Simulation summary

| compound | space group | case | experiment | theory | volume [Å³ per atom] |
|---|---|---|---|---|---|
| Hg2SSe | P3m1 | uniaxial [0001] strain of +1% | - | r2SCAN | 28.0 |
| CuNi | Cmmm | - | - | EAM (force field) | 11.6 |
| Ta8C5 | R-3m | uniaxial [0001] strain of +3% | - | PBE | 13.4 |
| RuNiSi4 | R-3m | - | - | PBE | 14.3 |
| AlTiSc2O6 | P4/mmm | - | - | MACE-MPA-0 (machine-learned potential) | 10.7 |
| SnPbSeTe | P4/mmm | uniaxial [110] strain of +2% | - | LDA | 29.7 |
| TiRuCN | P3m1 | - | - | PBEsol | 9.7 |
| γ-indium(III) sulfide | P-3m1 | +2% biaxial strain parallel to (0001) | unstrained In2S3 (R-3c): volume = 21.83 Å³/atom (diffraction) | PBE+D3(BJ) | 23.0 |
| GeSi5 | I-4m2 | - | - | GFN1-xTB (tight binding) | 22.3 |
| CrMoO6 | P4/mbm | - | - | PET-OMat-S (machine-learned potential) | 13.1 |
| Ti3NbC2Si2 | Pmm2 | -0.5% biaxial strain parallel to (010) | - | PET-OMAD-S (machine-learned potential) | 13.4 |
| AlB2-type tantalum diboride | - | - | volume = 8.98 Å³/atom (diffraction) | r2SCAN | 9.1 |
| SnNbS2Se2 | P-6m2 | - | - | PBE+D3(BJ) | 21.4 |
| C11b Ni2Ta | - | - | volume = 13.23 Å³/atom (diffraction) | PBEsol | 12.8 |
| dinickel boride | I4/mcm | -2% biaxial strain parallel to (100) | unstrained Ni2B (I4/mcm): volume = 8.82 Å³/atom (diffraction) | PBE | 8.6 |
| sodium nitrite | Imm2 | uniaxial [001] strain of -0.8% | unstrained NaNO2 (Imm2): volume = 13.83 Å³/atom (diffraction) | PBEsol | 13.2 |